CoNiSi4 (P4/mmm) by PET-OMat-S (machine-learned potential) -> V/N 12.9 Å3/atom
Sr$_2$HfTiO$_6$ (No. 123) by SevenNet-l3i5 (machine-learned potential) -> V/N 13.2 Å3/atom
HfTiO$_4$ (hafnium titanate) (No. 14) by DFT-PBE -> V/N 11.7 Å3/atom
Pb₄Sn₂SeSTe₄ (No. 8) by PET-OMat-S (machine-learned potential) -> V/N 32.7 Å3/atom
wurtzite aluminium arsenide (No. 186) by DFT (LDA) -> V/N 22.4 Å3/atom; vs experiment: AlAs (F-43m): volume 22.67 Å³/atom (diffraction)
Zn$_2$PBr (No. 156) by r²SCAN+D4+SOC -> V/N 23.5 Å3/atom
silver indium ditelluride chalcopyrite by DFT-r2SCAN -> V/N 34.1 Å3/atom; vs experiment: volume 33.02 Å³/atom (diffraction)
WMoO6 (Amm2) by optB88-vdW -> V/N 12.8 Å3/atom
SnGe$_3$Si$_4$C$_8$ (No. 160) by PET-MAD-S 1.6 (machine-learned potential) -> V/N 11.7 Å3/atom
Rb$_2$MnHgF$_6$ (No. 225) by DFT-PBEsol -> V/N 19.2 Å3/atom
ZrTiSi$_2$O$_8$ (No. 143) by RPBE -> V/N 20.3 Å3/atom
CdI2-type stannic selenide by DFT (LDA) -> V/N 24.7 Å3/atom; vs experiment: volume 25.73 Å³/atom (diffraction)
MgZnO$_2$ (No. 47) by DFT-PBEsol -> V/N 9.6 Å3/atom
BaSrTi$_2$O$_6$ (BST 50/50) (No. 160) by PBE+U -> V/N 12.8 Å3/atom
Zn5S3Se2 (C2) by Stillinger-Weber (force field) -> V/N 21.2 Å3/atom
VSnS$_4$ (No. 12) by PBE+D3(BJ) -> V/N 19.5 Å3/atom
CdHgS2 (P3m1) by DFT-PBE -> V/N 26.5 Å3/atom
Li2CuMoWO8 (P1) by DFT-PBE -> V/N 11.3 Å3/atom
YAlSc2In2N6 (C2) by DFT-PBE -> V/N 12.1 Å3/atom
MnNiP (No. 62) by PET-OMat-S (machine-learned potential) -> V/N 11.3 Å3/atom
Ba3Zr2SnO9 (Cmmm) by SevenNet-0 (machine-learned potential) -> V/N 15.2 Å3/atom
PtCuSn$_2$ (No. 164) by DFT-PBEsol -> V/N 19.2 Å3/atom
chalcopyrite AgInSe2 (I-42d) by MACE-MPA-0 (machine-learned potential) -> V/N 29.1 Å3/atom; vs experiment: volume 27.00 Å³/atom (diffraction)
BaSnO$_3$ (barium metastannate) (No. 140) by DFT-PBE -> V/N 14.6 Å3/atom; vs experiment: BaSnO3 (Pm-3m): volume 13.87 Å³/atom (diffraction)
Ga$_2$SSe (No. 187) by PBE+D3(BJ) -> V/N 23.0 Å3/atom
body-centered cubic molybdenum by SevenNet-l3i5 (machine-learned potential) -> V/N 15.9 Å3/atom; vs experiment: volume 15.58 Å³/atom (diffraction)
Sr$_2$OsH$_6$ (No. 225) by MACE-MPA-0+D3(BJ) (machine-learned potential) -> V/N 12.1 Å3/atom
MgPbO2 (P4mm) by rev-vdW-DF2 -> V/N 17.5 Å3/atom
hcp metallic silver by DFT-PBEsol -> V/N 16.7 Å3/atom; vs experiment: volume 17.81 Å³/atom (diffraction)
SnSi2Ge3 (Pmn21) by DFT-PBE -> V/N 24.4 Å3/atom
Rb$_2$KAuO (No. 123) by MACE-MPA-0 (machine-learned potential) -> V/N 32.6 Å3/atom
Rb$_2$PdC$_2$ (No. 164) by PET-MAD-S 1.6+D3(BJ) (machine-learned potential) -> V/N 25.6 Å3/atom; vs experiment: volume 26.30 Å³/atom (diffraction)